First-principles data

Task: estimate the rev-vdW-DF2 result for TbN (space group Fm-3m).
Answer: B<sub>0</sub> 168 GPa
In the lab, it shows a bulk modulus of 176 GPa (high-pressure X-ray powder diffraction to 43 GPa).

Q: What does LAK give for Ni2In-type MnPtGa?
A: The enthalpy of formation is -0.7 eV/atom.

Q: What does GGA-PBE give for Ce1 Rh3 (space group Pm-3m)?
A: The average volume per atom is 17 A^3/atom.
In the lab, it shows a volume of 16.28 Å³/atom (diffraction).

Q: What does PBE0 give for spinel Er<sub>2</sub>CdS<sub>4</sub> (remark: 4f levels left out)?
A: The calculated direct band gap is 2.78 eV.
In experiments on Er2CdS4 (Fd-3m), the optical gap is 1.8 eV (spinel, approximate, optical absorption).

Task: estimate the r2SCAN0 result for As1 Na1 S2 (space group P2<sub>1</sub>/c).
Answer: average volume per atom 23 A^3/atom
Experiment gives it a volume of 23.13 Å³/atom (diffraction).

Task: estimate the rVV10 result for hcp Zn (space group P63/mmc).
Answer: speed of sound for longitudinal waves 3.77 km/s, transverse sound velocity 2.16 km/s and Debye temperature θ<sub>D</sub> 263 K
In the lab, it shows a longitudinal speed of sound of 4170 m/s (298 K, rolled), a transverse speed of sound of 2421 m/s, or 2.421 km/s (293 K, rolled) and a Debye temperature of 308 K (calorimetric, from low-temperature heat capacity).

Q: What does optB88-vdW give for orthorhombic perovskite samarium scandium oxide?
A: The average volume per atom is 13 A^3/atom.
In experiments on SmScO3 (Pnma), the volume is 12.70 Å³/atom (diffraction).

Q: What does RPBE give for In2 S5 Zn2 (space group R3m)?
A: The enthalpy of formation is -0.6 eV/atom.

Q: What does HSEsol give for heazlewoodite (nickel subsulphide)?
A: The m<sub>spin</sub>(Ni) is 0.00 μB.

Q: What does BEEF-vdW give for L21 Pd<sub>2</sub>HfAl?
A: The enthalpy of formation is -0.8 eV/atom.

Q: What does PBE+D3 give for perite PbBiO<sub>2</sub>Cl?
A: The average volume per atom is 20 A^3/atom.
When it is measured, the volume is 19.49 Å³/atom (diffraction).

Task: estimate the HSEsol result for layered LiCoO2 (space group R-3m).
Answer: enthalpy of formation -1.8 eV/atom
In the lab, LiCoO2 (R-3m) shows a formation enthalpy of -679.6 kJ/mol (powder, 300 K).

Q: What does r2SCAN+rVV10 give for Cu<sub>3</sub>N (cuprous nitride) (space group Pm-3m)?
A: The average volume per atom is 13 A^3/atom.
As measured, it has a volume of 13.87 Å³/atom (diffraction).

Task: estimate the r2SCANh result for CsCl-type LaAg (space group Pm-3m).
Answer: average volume per atom 28 A^3/atom
Measurements on it find a volume of 26.58 Å³/atom (diffraction).

Q: What does BLYP give for Th<sub>3</sub>N<sub>4</sub> (trithorium tetranitride) (space group R-3m)?
A: The enthalpy of formation is -1.6 eV/atom.
In the lab, it shows a formation enthalpy of -1290 kJ/mol (298 K, direct measurement of the heat of formation).

Task: estimate the HSE06+D3 result for zinc-blende aluminium arsenide (remark: without LO-TO splitting).
Answer: highest optical phonon frequency at Γ 376 cm⁻¹
As measured, it has a highest zone-centre phonon of 363 cm⁻¹ (zinc blende, Raman).